Calculated properties

HISS run on orthorhombic GeSSe [Pmm2], 2D sheet, 2 layers thick finished: theoretical energy band gap = 1.46 eV
optB88-vdW run on cubic FeNiRh4S8 [F-43m] (remark: doubtful: so small a gap may close between the k-points) finished: theoretical energy band gap = 0.04 eV
PBEsol run on FePd2Ni6 [C2/m] finished: theoretical energy band gap = 0.00 eV
optB88-vdW run on SrBi2O6 [P-31m], (11-20) surface, 8.4 Å film finished: theoretical energy band gap = 0.73 eV [measured: bulk SrBi2O6 (P-31m): optical gap 1.93 eV (diffuse reflectance)]
SCAN run on Li12TaBi3O16 [R3m] finished: theoretical energy band gap = 2.21 eV
mBEEF run on monoclinic Y4Si3Ge3 [Cm] finished: theoretical energy band gap = 0.00 eV
HSE06 run on monoclinic Sn2Si4GeC [Pm] finished: theoretical energy band gap = 0.00 eV
LDA run on Li12As2BiP [Imm2] finished: theoretical energy band gap = 0.22 eV
HSE06+D3(BJ) run on Hf2ZrSnS8 [C2/m], sheet, 3 layers finished: theoretical energy band gap = 1.73 eV
HSE06 run on monoclinic Co3NiSe7S [Cm] finished: theoretical energy band gap = 0.00 eV
HISS+SOC run on SrZnGa [P63/mmc], (11-20) surface, 6.8 Å film finished: theoretical energy band gap = 0.00 eV
vdW-DF3-opt1 run on Ta2W3Mo2, slab cut parallel to the (10-11) plane, ca. 11 Å thick, in the ordered crystal's own setting finished: theoretical energy band gap = 0.00 eV
HSEsol run on Mg3SSe2 [Immm], (100) surface, 7.6 Å film finished: theoretical energy band gap = 2.36 eV
rev-vdW-DF2 run on Mo2SeS3 [Pm], sheet, 3 layers finished: theoretical energy band gap = 0.75 eV [measured: Mo2SeS3 (alloy, P63/mmc): optical gap 1.79 eV (1 layer, photoluminescence)]
HISS run on Zr3TiPt4Pd8 [I4/mmm] finished: theoretical energy band gap = 0.00 eV
HSE06 run on monoclinic Ti8AlSb2(0 0 1) surface [C2/m], thickness t = 12.7 Å finished: theoretical energy band gap = 0.00 eV
PBEsol run on SrCuAs, slab cut parallel to the (11-20) plane, thickness t ≈ 8 Å (ordered-cell indices), P substitution at the outermost As sites finished: theoretical energy band gap = 0.30 eV
r²SCAN run on rhombohedral Sc2AsSb [R-3m] finished: theoretical energy band gap = 0.00 eV
vdW-DF2 run on Pd2Cu2InSn [I4mm], (100) surface, 5.6 Å film finished: theoretical energy band gap = 0.00 eV
r²SCAN run on TiW2Mn [P4/nmm], (100) surface, 8.6 Å film finished: theoretical energy band gap = 0.00 eV
HSE06 run on monoclinic Ru2O5(1 0 0) surface [C2/m], thickness t = 7.7 Å finished: theoretical energy band gap = 0.00 eV
HSE06 run on tetragonal Fe2NiAs(1 0 0) surface [I4/mmm], thickness t = 3.5 Å finished: theoretical energy band gap = 0.00 eV
HSE12s run on rhombohedral LaY4Al2(11-20) surface [R-3m], thickness t = 8.0 Å finished: theoretical energy band gap = 0.00 eV
BLYP run on YPSe [P21/m] finished: theoretical energy band gap = 0.00 eV
HSE06 run on TiNiSi [P-62m], (10-10) surface, 5.2 Å film finished: theoretical energy band gap = 0.00 eV
PBEsol run on tetragonal Ba5AgZn4(1 1 0) surface [P4/mmm], thickness t = 5.7 Å finished: theoretical energy band gap = 0.00 eV
HSE06+D3 run on monoclinic Sb2TeSeBr2 [Pm] finished: theoretical energy band gap = 1.32 eV
HSE03 run on tetragonal Ta3Au(1 1 0) surface [P4/mmm], thickness t = 9.5 Å finished: theoretical energy band gap = 0.00 eV [measured: bulk Ta3Au (A15, Pm-3n): band gap 0 eV (a metal, no gap)]
HSE06 run on tetragonal RhNi4 [I4/m] finished: theoretical energy band gap = 0.00 eV
HSE06 run on MgRuCoSi [F-43m], (110) surface, 6.2 Å film finished: theoretical energy band gap = 0.00 eV
HISS+SOC run on Cs2AgCuBr6 [I4/mmm] finished: theoretical energy band gap = 0.96 eV
HSE06 run on monoclinic Ag2HgSiS3Te(0 1 0) surface [Cm], thickness t = 7.9 Å finished: theoretical energy band gap = 2.35 eV